Formula	Symmetry	System	Functional	Remark	Result	experiment
Al₂GaN₃	I4/mmm	-	rev-vdW-DF2	-	harmonic average of the effective mass of holes over crystal directions 0.729 m₀	-
zinc-blende CdTe	F-43m	-	WC	-	harmonic average of the effective mass of holes over crystal directions 0.132 m₀	hole mass = 0.72 mₑ (of the heavy hole)
3C-SiC	F-43m	-	optB88-vdW	-	harmonic average of the effective mass of holes over crystal directions 0.504 m₀	hole mass = 0.45 m_e (3C)
YAlN₂	P3m1	ε_biax = -1% in the (0001) plane	LDA	-	harmonic average of the effective mass of holes over crystal directions 1.326 m₀; strain energy 1.596 meV atom⁻¹; average in-plane normal stress (+ tensile, − compressive) -1.777 GPa	-
Ga₃AlP₄	P-43m	with the lattice vectors of Ga₃AlAs₄	GLLB-SC	-	harmonic average of the effective mass of holes over crystal directions 0.238 m₀	-
rock-salt MgSe	Fm-3m	-	r2SCAN	-	harmonic average of the effective mass of holes over crystal directions 0.405 m₀	-
half-Heusler ScNiSb	-	ε_biax = +1% in the (111) plane	AM05	doubtful: the gap is so narrow that the bands may be inverted	harmonic average of the effective mass of holes over crystal directions 0.351 m₀	-
nitratine (NaNO₃)	-	pressurized to 7.5 GPa	PBEsol	doubtful	harmonic average of the effective mass of holes over crystal directions 6.293 m₀	-
SnSiO₄	I-4	-	r2SCAN	doubtful	harmonic average of the effective mass of holes over crystal directions 4.636 m₀	-
vacancy-ordered double perovskite Cs₂SnCl₆	-	ε_biax = +1% in the (001) plane	LDA	doubtful	harmonic average of the effective mass of holes over crystal directions 1.776 m₀	-
Rb₂Te	Fm-3m	with the lattice vectors of Rb₂Se	WC	doubtful	harmonic average of the effective mass of holes over crystal directions 1.701 m₀	-
rutile SnO2	P42/mnm	-	PBEsol	-	harmonic average of the effective mass of holes over crystal directions 1.384 m₀; polycrystalline shear modulus in the Voigt-Reuss-Hill approximation 87.77 GPa; Young's modulus (Voigt–Reuss–Hill average) 228.3 GPa; elastic constant C11 228.7 GPa; elastic constant C12 161.2 GPa	shear modulus = 98 GPa (polycrystal, ultrasonic), Young's modulus = 230 GPa (typical, dense ceramic), C11 = 261.7 GPa (cassiterite (rutile structure), 298 K), C12 = 177.2 GPa (cassiterite (rutile structure), 298 K)
zinc-blende GaAs	F-43m	pressurized to 6 GPa	r²SCAN+rVV10	-	harmonic average of the effective mass of holes over crystal directions 0.153 m₀	GaAs (F-43m) at ambient pressure: hole mass = 0.5 m_e (averaged)
NaCl-type BaTe	-	uniaxially strained by +1.5% along [110], zero transverse strain	PBE+D3(BJ)	-	harmonic average of the effective mass of holes over crystal directions 0.391 m₀; strain energy 1.470 meV atom⁻¹; uniaxial normal stress (compression negative) 0.776 GPa	-
CuAu-ordered InGaP₂	P-4m2	ε_biax = +2% in the (001) plane	AM05	-	harmonic average of the effective mass of holes over crystal directions 0.169 m₀; strain energy 5.859 meV atom⁻¹; average in-plane normal stress (+ tensile, − compressive) 2.068 GPa	-
LaYO₃	P3m1	pressurized to 6 GPa	PBEsol	doubtful	harmonic average of the effective mass of holes over crystal directions 1.111 m₀	-